According to PBE, In₂PCl (Pmn2₁, No. 31) (remark: without LO-TO splitting) has a highest zone-center phonon of 272 cm-1.
According to PBEsol, Ta3VS10 (Pm) has a lowest optical phonon at the zone centre (negative if imaginary) of -29.64 cm⁻¹.
According to MACE-MPA-0 (machine-learned potential), LaTiAl₂O₆ (P4/mmm, No. 123) has a lowest optical phonon at the zone centre (negative if imaginary) of -271.8 cm⁻¹.
At the PBEsol level, PbSi₃C₂Ge₂ (P3m1, No. 156) shows a density of 5.915 g/cm³, a mean distance to the nearest neighbour of 2.151 Å, a lattice constant a of 3.164 Å, a lattice constant c of 14.91 Å and a mean distance from the Pb site to its first shell of neighbours of 2.442 Å.
At the PBEsol level, MgBeS₄ (P2₁/c, No. 14) (remark: doubtful: it includes the strain energy of another functional's geometry) shows a formation energy of -0.74 eV/atom.
At the HSEsol level, Bi₂Se₃ (Pnma, No. 62) shows a computed band gap of 1.34 eV. Experiment gives Bi2Se3 (R-3m) a band gap of 0.29 eV.
According to PBE0, Al₂PBr (P-6m2, No. 187) has a computed band gap of 0.00 eV.
According to PET-OMat-S (machine-learned potential), BiFe₂AlO₆ (R3, No. 146) ((0001) plane strained biaxially by -2.4%) has a volume of 11.2 Å³/atom.
At the vdW-DF-C09 level, a freestanding sheet of GeSe shows an ionization potential of 4.63 eV.
According to PBE, CsCl-type CsI (Pm-3m, No. 221) has an electron effective mass of 0.29 m_e. When it is measured, the electron mass is 0.42 m_e (CsCl type, band mass, not polaron mass).
At the PBE level, HfTiZr₂S₈ (C222, No. 21) ((100) plane strained biaxially by +3%) shows a longest distance from Hf to its first shell of neighbours of 2.570 Å and a strain normal to the (100) plane of -2.567 %.
At the PBEsol level, MoRuN₂ (Cmc2₁, No. 36) shows a density of states within about 0.4 eV of the Fermi level of 0.600 states/eV per atom.
According to LDA, Y₂In₅N₇ (R-3m, No. 166) has an electron effective mass of 0.13 m_e.
According to PBE+U, Eu₄Sn₂Si₃Ge (Amm2, No. 38) has a magnetic moment of 0.00 μB/atom.
At the PBEsol level, WMo2Si6 (C222) (-4.5% uniaxial strain along [010]) shows a volume of 12.9 Å³/atom.
At the LDA (VWN) level, a freestanding sheet of MnPS₃ shows a magnetic moment of 0.39 μB/atom.
At the PBEsol level, Cd2SSe (P3m1) (on the lattice of Hg2SSe) shows a computed band gap of 0.60 eV.
At the LAK level, Mo₆C₅ (C2/m, No. 12) ((001) plane strained biaxially by +0.8%) shows a volume of 11.8 Å³/atom.
According to PET-MAD-S 1.6 (machine-learned potential), tetragonal MoB (uniaxially strained by +1% along [100]) has an energy relative to the unstrained cell of 1.157 meV/atom and a uniaxial stress, positive in tension of 3.605 GPa.
At the MACE-MPA-0 (machine-learned potential) level, SrLa₃As₃S (P-6m2, No. 187) shows a lowest optical phonon at the zone centre (negative if imaginary) of 48.07 cm⁻¹.
At the PBEsol level, MnFePtNi (Pmmm, No. 47) ((010) plane strained biaxially by -1.5%) (remark: not the ground state) shows a lattice constant a of 3.566 Å, a lattice constant b of 3.685 Å, a lattice constant c of 3.621 Å, a density of 12.72 g/cm³, a mean distance to the nearest neighbour of 2.541 Å and a shortest distance from Pt to its first shell of neighbours of 2.541 Å.
According to r²SCAN, a freestanding sheet of VFeI₆ has a magnetic moment of 0.38 μB/atom.
According to MACE-MPA-0 (machine-learned potential), CaTaB₄C₄ (P4/m, No. 83) has a lowest optical phonon at the zone centre (negative if imaginary) of 34.56 cm⁻¹.
At the PBE0 level, B20 RuSi (under biaxial strain of +1.5% in the (001) plane, other dimensions fixed) (remark: doubtful: the step to a band edge, which was taken from another method's bands, may not hold here) shows a computed band gap of 1.31 eV. In the lab, unstrained RuSi (P213) shows a band gap of 0.31 eV (activated resistivity).
At the r²SCAN level, Sc₆GaAlC₂ (P4/mmm, No. 123) shows a computed band gap of 0.00 eV.
At the LAK level, CuAlCl₄ (Cmmm, No. 65) (remark: doubtful: it includes the strain energy of another functional's geometry) shows a formation energy of -1.37 eV/atom.
At the PET-OMat-S (machine-learned potential) level, B2 MgSc (Pm-3m) (started as CsCl type) shows a formation energy of -0.04 eV/atom.
At the PET-MAD-S 1.6 (machine-learned potential) level, ordered InTe₀.₅S₀.₅ (Fmmm, No. 69) ((001) plane strained biaxially by -0.8%) shows a volume of 29.7 Å³/atom.
At the PET-OMat-S (machine-learned potential) level, Cd₂CrO₄ (I4/mmm, No. 139) shows a volume of 12.1 Å³/atom.
According to PBEsol, Cu2O (R-3m) (remark: without LO-TO splitting) has a highest zone-center phonon of 679 cm-1. In experiments on Cu2O (cuprite, Pn-3m), the highest zone-centre phonon is 605 cm⁻¹ (single crystal, infrared reflectance with Kramers-Kronig transformation).
At the LDA level, monoclinic Cu₂SnS₃ (uniaxially strained by -0.8% along [010]) shows a volume of 18.9 Å³/atom. Measurements on unstrained Cu2SnS3 (Cc) find a volume of 20.06 Å³/atom (293 K, diffraction).
At the PET-MAD-S 1.6 (machine-learned potential) level, Al₄C₂Ge (R3m, No. 160) shows an elastic constant C11 of 191.7 GPa, an elastic constant C12 of 70.36 GPa, an elastic constant C13 of 58.56 GPa, an elastic constant C33 of 174.3 GPa and an elastic constant C44 of -5.75 GPa.